We ran r2SCAN+U on ludwigite-type Cu₂CoO₂(BO₃) and found that its bulk modulus is 162 GPa. We ran r2SCAN's bands fitted to HSE06's (with spin-orbit coupling) on monoclinic SbS₂ (#12) and found that its band gap of the bands used, in HSE06 with spin-orbit coupling is 1.69 eV. When tetragonal BaCu₂GeO₄ (#142) is calculated with r2SCAN+U, the density is 5.19 g/cm³ and the energy above competing phases is 110 meV/atom. We ran r2SCAN on Zr13Re2 (I4/m) and found that its formation energy is -0.1 eV/atom. When monoclinic potassium titanium oxide (K₂Ti₄O₉) (#12) is calculated with r2SCAN+U, the shear modulus is 48 GPa and the Young's modulus is 126 GPa. We ran r2SCAN+rVV10 on monoclinic lithium barium niobium oxide (Li₂BaNb₄O₈) (#11) and found that its calculated Kane energy of the transition across the least direct gap is 0.00 eV. When a (0 0 1) slab of orthorhombic ZrGeSi (#63) is calculated with r2SCAN, the surface energy is 1.3 J/m2. We ran r2SCAN on hexagonal NH₄Ga₃F₉ (#186) and found that its least plasma energy over polarisations is 1.82 eV, its ratio of the second-greatest to the greatest of the three principal plasma energies is 0.57, its share of sunlight that a flat surface absorbs is 44 %, its transmittance of daylight through a film 10 nm thick is 98 %, its plasmonic quality −ε1/ε2 at 633 nm is 2.41 and its reflectance at 633 nm is 69 %. When a (3 2 1) slab of cubic barium mercury germanide (Ba₂HgGe) (#225) is calculated with r2SCAN (remark: perhaps lowered by a distortion), the surface energy is 0.5 J/m2. We ran r2SCAN on rhombohedral sodium beryllium aluminum oxide (NaBe₂AlO₄) (#166) and found that its volume is 8 Å³/atom. We ran r2SCAN's bands fitted to HSE06's (with spin-orbit coupling) on MgHgAs8 (P21) (temperature: 600, bands: hse06, carriers: electrons, doping: 19) and found that its band gap of the bands used, in HSE06 with spin-orbit coupling is 0.69 eV. When Na2ZnSn4Ge (I-42d) is calculated with HSE06, the calculated least direct gap is 0.96 eV. When rhombohedral Be₂GeO₄ (#148) (temperature: 300) is calculated with Boltzmann equation in PET-MAD, on a structure that the potential relaxed and DFT didn't, the mean lattice thermal conductivity at 300 K by the Boltzmann equation in a learned potential is 30.58 W/(m K), the lattice thermal conductivity in its best direction at 300 K by the Boltzmann equation in a learned potential is 39.70 W/(m K), the lattice thermal conductivity in its worst direction at 300 K by the Boltzmann equation in a learned potential is 26.02 W/(m K), the ratio of the best direction's lattice thermal conductivity to the worst's at 300 K by the Boltzmann equation in a learned potential is 1.53, the mean lattice thermal conductivity with one isotope of each element at 300 K by the Boltzmann equation in a learned potential is 32.14 W/(m K) and the mean width of the phonons, as a share of their frequency, at 300 K by the Boltzmann equation in a learned potential is 0.40 %. We ran r2SCAN on hexagonal potassium rhenium nitride (KReN₂) (#194) and found that its density is 8.80 g/cm³, its energy above competing phases is 77 meV/atom and its cohesive energy is 4.80 eV/atom. When Cd3O2Se (Cmcm) is calculated with r2SCAN+rVV10, the density is 7.16 g/cm³, the energy above competing phases is 231 meV/atom, the cohesive energy is 2.95 eV/atom and the states at Fermi level is 0.03 per eV per atom. Experiment gives In0.25Ga0.75N (alloy, P63mc) a thermal conductivity of 2.8 W/(m K) (film, 608 nm, 295 K, time-domain thermoreflectance). We ran r2SCAN on InGa3N4 (P63mc) (temperature: 300) and found that its lattice thermal conductivity along c at 300 K by the Boltzmann equation in r2SCAN is 88.00 W/(m K). We ran r2SCAN on hexagonal actinium platinum antimonide (AcPtSb) (#194) and found that its density is 10.99 g/cm³, its energy above competing phases is -113 meV/atom, its cohesive energy is 5.24 eV/atom and its states at Fermi level is 0.20 per eV per atom. When rhombohedral SrAg₄Bi₂ intermetallic (#166) is calculated with HSE06 with spin-orbit coupling, the band gap by HSE06 with spin-orbit coupling is 0.00 eV and the topological band gap by HSE06 is 0.00 eV. We ran rev-vdW-DF2 on α-CF4 (C2/c) and found that its formation energy is -1.9 eV/atom. We ran r2SCAN on monoclinic indium iodide (InI₃) (#14) and found that its volume is 47 Å³/atom. When calcite-type GaBO₃ is calculated with r2SCAN, the density is 4.98 g/cm³, the energy above competing phases is -28 meV/atom and the cohesive energy is 5.85 eV/atom. We ran PBEsol on the (0001) surface of BaTa3S7 (P-6) and found that its surface energy is 0.2 J/m2. When orthorhombic cesium telluride (Cs₂Te₃) (#62) is calculated with HSE06, the calculated band gap is 1.4 eV. We ran r2SCAN on tetragonal barium niobium oxide (Ba₂NbO₄) (#139) and found that its density is 6.36 g/cm³, its energy above competing phases is 6 meV/atom, its cohesive energy is 6.15 eV/atom and its states at Fermi level is 0.30 per eV per atom.